Mg4SSe2Te (C222), +1.6% uniaxial strain along [001] / r²SCAN / distance from sulfur to the furthest atom in its first coordination sphere 2.477 Å / average lateral strain -0.640 %
Cu5Co2Ni5 (C2/m) / PBEsol / mean distance d_avg of the 12 nearest atoms from the Cu site 2.481 Å
C20H28Br2O4 (P21/c) / rVV10 / atomic volume 9.4 Å3/atom [measured: volume 9.72 Å³/atom (100 K, diffraction)]
CrB-type MnB, (010)-plane biaxial strain: -0.8% / r²SCAN / magnetic moment 1.00 Bohr magnetons per atom [measured: unstrained MnB (Cmcm): saturation moment per atom 0.77 μB (10 K, vibrating-sample magnetometry)]
SrMn2O8 (P-3m1) / HSE06+D3(BJ) / calculated minimum direct band gap 2.954 eV / hole effective mass (harmonic mean over directions) 2.653 m0
VCr7 (I4/mmm), at 6 gigapascals / TM / calculated electronic band gap 0.00 eV
LiLa2AuO2S2 (P-4m2) / HSE06 / calculated minimum direct band gap 2.439 eV / hole effective mass (harmonic mean over directions) 0.665 m0
Ti8Sn (I4/mmm) / PET-MAD-S 1.6 (machine-learned potential) / atomic volume 17.8 Å3/atom
Y2Pt4ZnPb3 (P-4m2) / LDA / electronic DOS in a window of about ±0.2 eV centered on the Fermi energy 0.510 states/eV per atom
CuTaVO6 (P-1), P-1 atomic arrangement with 33% mixed pairs / r²SCAN (remark: not the ground state) / ΔHf -2.34 eV/atom
CaCr2In4 (I4/mmm) / r²SCAN (remark: not the ground state) / ΔHf -0.11 eV/atom
Y6PbGe3Si4 (P1), (001)-plane biaxial strain: -1.5% / PBEsol / atomic volume 21.0 Å3/atom